According to r2SCAN meta-GGA, orthorhombic lanthanum yttrium oxide (space group Pnma, no. 62) has a formation energy per atom of -3.8 eV atom⁻¹.
According to r2SCAN meta-GGA, Cs8Te (space group I4/m, no. 87) has a formation energy per atom of -0.4 eV atom⁻¹.
At the r2SCAN meta-GGA level, AlGa3Se3Te (space group P3m1, no. 156) shows an electronic contribution to the dielectric constant from r2SCAN of 6.95.
At the r2SCAN meta-GGA level, MgNaSe2TeY (space group R3m, no. 160) shows a net magnetic moment μ of 0.0 Bohr magnetons per atom.
At the r2SCAN meta-GGA level, Au7BrCs4Rb4 (space group P-43m, no. 215) shows a net magnetic moment μ of 0.0 Bohr magnetons per atom.
At the HSE06 hybrid DFT level, Al2K8O7 (space group Pa-3, no. 205) shows a theoretical E_g (direct) of 3.38 eV.
According to r2SCAN meta-GGA, Zr2CN (space group P4/mmm) has a formation energy per atom of -1.5 eV atom⁻¹.
According to r2SCAN+rVV10, I2In2MgSe2 (space group R-3m, no. 166) (temperature: 300) has a κ_L,c(300 K) from DFT (r2SCAN) + phonon BTE of 0.59 W/mK.
At the r2SCAN meta-GGA level, NO3SnTa (space group Cm, no. 8) shows a net magnetic moment μ of 0.0 Bohr magnetons per atom.
At the r2SCAN+U level, CuO6OsRb2 (space group I4/mmm, no. 139) shows an incompressibility of 70 GPa.
According to r2SCAN+rVV10, GeSeTe (space group I212121, no. 24) has a G of 12 GPa and a Young's modulus of 31 GPa.
According to r2SCAN meta-GGA, the niobium digermanide (22-43) surface (space group P6222, no. 180) has a specific surface energy of 1.6 J/m².
At the r2SCAN+U level, Zn2MnO3 (space group Cc) shows a density of 5.25 g cm⁻³ and a formation energy ΔE_cp relative to the most competing phases of 12 meV atom⁻¹.
According to r2SCAN+rVV10, the Cd2Hg (211) surface (space group I4/mmm, no. 139) has a specific surface energy of 0.7 J/m².
According to r2SCAN meta-GGA, Hf16N15 (space group Im-3m) has a formation energy per atom of -1.8 eV atom⁻¹.
According to r2SCAN+rVV10, BiInPb (space group P63mc, no. 186) has a density of 9.81 g cm⁻³, a formation energy ΔE_cp relative to the most competing phases of 49 meV atom⁻¹ and a N(E_F) of 0.49 per eV per atom.
At the r2SCAN+rVV10 level, HfGeSe3 (space group Pnma) shows a net magnetic moment μ of 0.0 Bohr magnetons per atom.
At the r2SCAN meta-GGA level, Ta3Zn2Al10 (space group C2/m) shows an incompressibility of 120 GPa.
According to r2SCAN meta-GGA, the Fe8NiPd3 (113) surface (space group P4/mmm, no. 123) has a specific surface energy of 1.9 J/m².
According to r2SCAN+rVV10, SeSn3Te2 (space group Cm, no. 8) has a formation energy per atom of -0.3 eV atom⁻¹.
At the HSE06 hybrid DFT level, O5Sc2Ti (space group Cmc21, no. 36) shows a lattice thermal conductivity κ_a at 300 K (Boltzmann transport, HSE06 hybrid functional) of 9.94 W/mK, a κ_L along b at 300 K (BTE, HSE06) of 8.00 W/mK, a lattice thermal conductivity along the c axis at 300 K (BTE, HSE06) of 9.61 W/mK, a Λ at κ_cum/κ_L = 0.5 (HSE06 phonon BTE, 300 K) of 50.0 nm, an isotopically pure mean κ_L at 300 K (HSE06, BTE) of 9.19 W/mK and a four-phonon scattering rate normalized to the total rate for heat-carrying phonons at 300 K (BTE at the HSE06 level) of 7.0 %.
At the r2SCAN+U level, MnO4Pt (space group Fdd2, no. 43) shows a largest atom-resolved magnetic moment of 2.64 μ_B, a magnetisation μ_0M of 0.00 T and a magnetic energy difference ΔE = E_other − E_FM (lowest-energy other order) of -1.3 meV per magnetic atom.
At the r2SCAN+rVV10 level, BaCuPrS3 (space group Cmcm, no. 63) shows an incompressibility of 56 GPa.
At the r2SCAN meta-GGA level, zinc titanium nitride (space group I-42d, no. 122) shows a density of 4.91 g cm⁻³, a formation energy ΔE_cp relative to the most competing phases of 11 meV atom⁻¹ and a cohesive energy of 4.99 eV atom⁻¹.
When AlTaO4 (C2/m) is measured, the thermal conductivity is 3.9 W/(m K) (polycrystal, 94.5% dense, 298 K, laser flash with DSC heat capacity). At the Boltzmann equation in r2SCAN level, aluminum tantalate (space group P2/c, no. 13) (temperature: 300) shows a r²SCAN-calculated mean κ_ph at 300 K of 11.3 W/mK, a 300 K lattice thermal conductivity (LTC) in the lowest-κ direction from r2SCAN Boltzmann transport calculations of 8.09 W/mK, an anisotropy factor κ_lat(max)/κ_lat(min) at T = 300 K from the BTE with the r2SCAN meta-GGA of 1.68, a r2SCAN BTE mode-averaged phonon linewidth normalized by frequency at 300 K of 1.31 % and a coherence fraction κ_C/(κ_P + κ_C) at 300 K from r2SCAN BTE calculations of 3.57 %.
According to r2SCAN+rVV10, CuGe2HgLi4 (space group P-4m2, no. 115) has an incompressibility of 61 GPa.
At the Boltzmann equation in r2SCAN level, GaNO3Zn3 (space group P3m1, no. 156) (temperature: 300) shows a r²SCAN-calculated mean κ_ph at 300 K of 43.2 W/mK, a 300 K lattice thermal conductivity (LTC) in the lowest-κ direction from r2SCAN Boltzmann transport calculations of 33.75 W/mK, an anisotropy factor κ_lat(max)/κ_lat(min) at T = 300 K from the BTE with the r2SCAN meta-GGA of 1.42, a r2SCAN BTE mode-averaged phonon linewidth normalized by frequency at 300 K of 0.76 % and a coherence fraction κ_C/(κ_P + κ_C) at 300 K from r2SCAN BTE calculations of 0.34 %.
In experiments on SiO2 (amorphous), the formation enthalpy is -903.49 kJ/mol (298.15 K). At the r2SCAN meta-GGA level, silica (space group Pna21, no. 33) shows a formation energy per atom of -3.1 eV atom⁻¹.
Measurements on Mg2Si (Fm-3m) find a smallest direct gap of 2.17 eV (roughly, at 77 K, by reflectivity). At the HSE06 hybrid DFT level, antifluorite magnesium silicide shows a theoretical E_g (direct) of 2.54 eV.
According to r2SCAN meta-GGA, zinc cyanamide (space group Cmc21, no. 36) has a G of 22 GPa and a Young's modulus of 61 GPa.
At the Boltzmann equation in r2SCAN level, MoO3 (space group Pc) (temperature: 300) shows a BTE-calculated mean phonon thermal conductivity κ_ph at 300 K using the r²SCAN functional of 4.47 W/mK, a 300 K lattice thermal conductivity (LTC) in the lowest-κ direction from r2SCAN Boltzmann transport calculations of 3.50 W/mK, an anisotropy factor κ_lat(max)/κ_lat(min) at T = 300 K from the BTE with the r2SCAN meta-GGA of 1.44, a r2SCAN BTE mode-averaged phonon linewidth normalized by frequency at 300 K of 2.06 % and a coherence fraction κ_C/(κ_P + κ_C) at 300 K from r2SCAN BTE calculations of 10.52 %.
According to derived from AMSET without the carriers' screening of phonons (r2SCAN's bands fitted to HSE06's, with spin-orbit coupling), and from the phonons' Boltzmann equation (r2SCAN), FeSi-type OsSi (space group P213) (temperature: 600, bands: hse06, carriers: holes, doping: 19) has a maximum p-type thermoelectric figure of merit at 600 K (κ_L scaled from 300 K) of 0.21.